Computed values

ordered Ga$_{0.75}$Al$_{0.25}$P$_{0.5}$As$_{0.5}$ (Fmm2, no. 42) by GFN1-xTB (tight binding) -> energy per atom referenced to the Pmm2 atomic arrangement -7.770 meV atom⁻¹
Ge2BiSb3Te8, sheet, +2.25% biaxial strain in its plane by r²SCAN (remark: doubtful) -> ionization potential (IP) 4.82 eV
fluorite-type MgF2 (Fm-3m) by GW (G0W0@PBE) -> theoretical E$_{g}$ 10.41 eV; vs expt.: MgF2 (P42/mnm): band gap = 12.2 eV
Li2Zn2GaSb (Pm), -3.6% biaxial strain in the (001) plane by SevenNet-l3i5 (machine-learned potential) -> volume 18.1 Å3/atom
AlB$_{3}$N$_{4}$ (P$\bar{6}$m2, no. 187) by PBE+D3(BJ) -> volume 10.4 Å3/atom
TiFe$_{2}$O$_{5}$ (Cmc2$_{1}$, no. 36) by GGA-PBE -> net magnetic moment μ 0.00 μB per atom
Co$_{7}$Mo$_{3}$Nb$_{3}$ (R3m, no. 160) by GGA-PBE -> volume 13.2 Å3/atom
Nb2CuAl (Pmmm), -0.5% biaxial strain in the (001) plane by LAK -> density of electronic states g(E) within roughly 0.2 eV on either side of the Fermi level 0.524 states/eV per atom
delta-WN (P-6m2) by vdW-DF-cx -> volume 10.2 Å3/atom; vs expt.: volume = 10.23 Å³/atom (diffraction)
CoPtPd2Si4 (Pm), +1.5% uniaxial strain along [001] by WC -> density of electronic states g(E) within roughly 0.2 eV on either side of the Fermi level 0.271 states/eV per atom
antiferrodistortive TiSrO$_{3}$, uniaxial strain ε = -1.5% along [001] by PET-OMat-S (machine-learned potential) -> elastic strain energy 2.171 meV atom⁻¹, uniaxial stress (+ tensile, − compressive) -3.738 GPa
ordered In$_{0.5}$Al$_{0.5}$N (Pmn2$_{1}$, no. 31) by GGA-PBEsol -> lowest optical phonon frequency at Γ (imaginary shown as negative) 99.66 cm⁻¹
Sn6O (P-31c) by WC (remark: doubtful: it includes the strain energy of another functional's geometry) -> enthalpy of formation -0.21 eV atom⁻¹
C15 Au$_{2}$Na by GGA-PBEsol -> lowest optical phonon frequency at Γ (imaginary shown as negative) 54.23 cm⁻¹
CuAu-ordered GaAlN2 (P-4m2) by GGA-PBE -> enthalpy of formation -0.92 eV atom⁻¹
ordered PdSi$_{0.25}$Ge$_{0.75}$ (R3, no. 146) by PET-OMat-S (machine-learned potential) -> volume 15.8 Å3/atom